Formula, Symmetry, Case, lab value, Theory, Remark, Result
MgGeO3, Pmma, -, "MgGeO3 (R-3): bulk modulus 180 GPa (single crystal, high-pressure single-crystal X-ray diffraction)", rev-vdW-DF2, -, incompressibility 67 GPa
Al3InSe4, Pm-3m, +1.6% uniaxial strain along [110], -, optB88-vdW, without LO-TO splitting, highest-frequency Γ mode without LO–TO splitting 176 cm⁻¹
Y3PdAl3Si2, P-62m, -, -, HSE06, -, computed energy gap 0.0 eV
CaZr2Ag2, I4/mmm, -, -, rev-vdW-DF2, -, average DOS within approximately ±0.2 eV of the Fermi level 1.058 states/eV per atom
Sc3Ag2Zn3, P-62m, -, -, r2SCAN, "doubtful: the k-mesh, or the interpolation on it, may be too coarse", lattice constant a 6.880 Å; unit cell dimension c 3.699 Å
Zn3CdSTe3, Cm, -, -, PBEsol, doubtful, ε_∞ (isotropic average) 8.538; long-wavelength index of refraction (isotropic average) 2.922
Ca2Ag8ZnHg, P-6m2, -, -, r2SCAN, -, average DOS within approximately ±0.4 eV of the Fermi level 0.360 states/eV per atom; isotropic shear modulus μ (Hill approximation) 27.62 GPa; E_Hill 73.65 GPa; elastic constant C11 107.2 GPa; elastic constant C12 51.10 GPa; elastic constant C13 53.82 GPa
Hf3TiBi2P2, P3m1, -, -, SG4, -, average DOS within approximately ±0.2 eV of the Fermi level 0.286 states/eV per atom
Li3ReO4, I-42m, under 5 GPa, -, PBEsol, -, volume 10 A^3/atom
ZnGaNO, Pmc21, -, -, B3PW91, -, computed minimum direct band gap 2.934 eV
Sc3Au2Zn3, P-62m, -, -, HSE06, -, volume 19 A^3/atom
Na2RhO2F, P-3m1, -, -, SOGGA11, -, wavenumber of the lowest-lying optical phonon at the Brillouin zone centre (negative if imaginary) 104.9 cm⁻¹; ε_∞ (isotropic average) 4.564; long-wavelength index of refraction (isotropic average) 2.136; n_e − n_o -0.834
B1 BaO, -, under biaxial strain of -0.5% in the (110) plane, -, PET-OMAD-S+D3(BJ) (machine-learned potential), -, volume 20 A^3/atom
YAuAgIn, F-43m, -, -, WC, -, average DOS within approximately ±0.2 eV of the Fermi level 0.363 states/eV per atom; mean magnitude of the group velocity on the Fermi surface 7.497 10⁵ m/s
SrCdSi, P63/mmc, on the lattice of SrZnSi, -, PBEsol, without LO-TO splitting, highest-frequency Γ mode without LO–TO splitting 357 cm⁻¹
Hg2Cd3S2Te3, R3m, -, -, SCAN+rVV10, doubtful: it includes the strain energy of another functional's geometry, enthalpy of formation -0.4 eV/atom
AgCd2Ga, R3m, -, -, PET-MAD-S 1.6 (machine-learned potential), -, elastic constant C44 9.66 GPa; Poisson's ratio (Hill) 0.436; longitudinal sound velocity v_l (polycrystalline) 2.902 km/s; polycrystalline shear wave velocity 0.975 km/s; θ_D^el 123.1 K
Al5N2P3, R3m, -, -, PBEsol, without LO-TO splitting, highest-frequency Γ mode without LO–TO splitting 698 cm⁻¹
AlIn3P4, Pm-3m, -, -, HSE06, -, enthalpy of formation 0.0 eV/atom
NbS2Cl2, C2/m, -, -, r2SCAN+D3(BJ), without LO-TO splitting, highest-frequency Γ mode without LO–TO splitting 603 cm⁻¹
RbMgAsCl6, P312, -, -, evGW0@r2SCAN, -, computed energy gap 6.1 eV
SnO2, Pbca, +1% biaxial strain in the (001) plane, -, rigid-ion Morse (force field), -, E(ε) − E(0) 2.289 meV/atom; average in-plane stress (tensile positive) 3.233 GPa
Au2InGaO4, Pmma, -, -, r2SCAN+D3(BJ)-ATM, doubtful: the gap is so narrow that the bands may be crossed or inverted, computed minimum direct band gap 0.249 eV
Y3CuSnS7, P63, -, -, LDA, doubtful: it includes the strain energy of another functional's geometry, enthalpy of formation -1.6 eV/atom
YbNi2Si2, I4/mmm, under biaxial strain of +1.5% in the (100) plane, -, LDA, -, volume 14 A^3/atom
AuNbF6, Fm-3m, -, -, PBEsol, -, volume 21 A^3/atom
ScAl3N4, Amm2, -, -, RPA@r2SCAN, -, enthalpy of formation -1.5 eV/atom
VSSe, P63mc, -, -, r2SCAN+rVV10, -, average DOS within approximately ±0.2 eV of the Fermi level 0.472 states/eV per atom; near-E_F spin polarization 82.11 %; largest local magnetic moment (spin contribution) 1.234 μ_B
BaPb2S3, P-3m1, -, -, GLLB-SC, doubtful, m_h* (harmonic average over directions) 0.369 mₑ
As4S3O, P1, -, -, LDA, -, volume 20 A^3/atom
ZrMo2SiC4, P3m1, -, -, HSE06, -, enthalpy of formation 0.1 eV/atom
Mg2CdO3, C2/c, on the lattice of Mg2ZnO3, -, PBEsol, -, computed energy gap 2.0 eV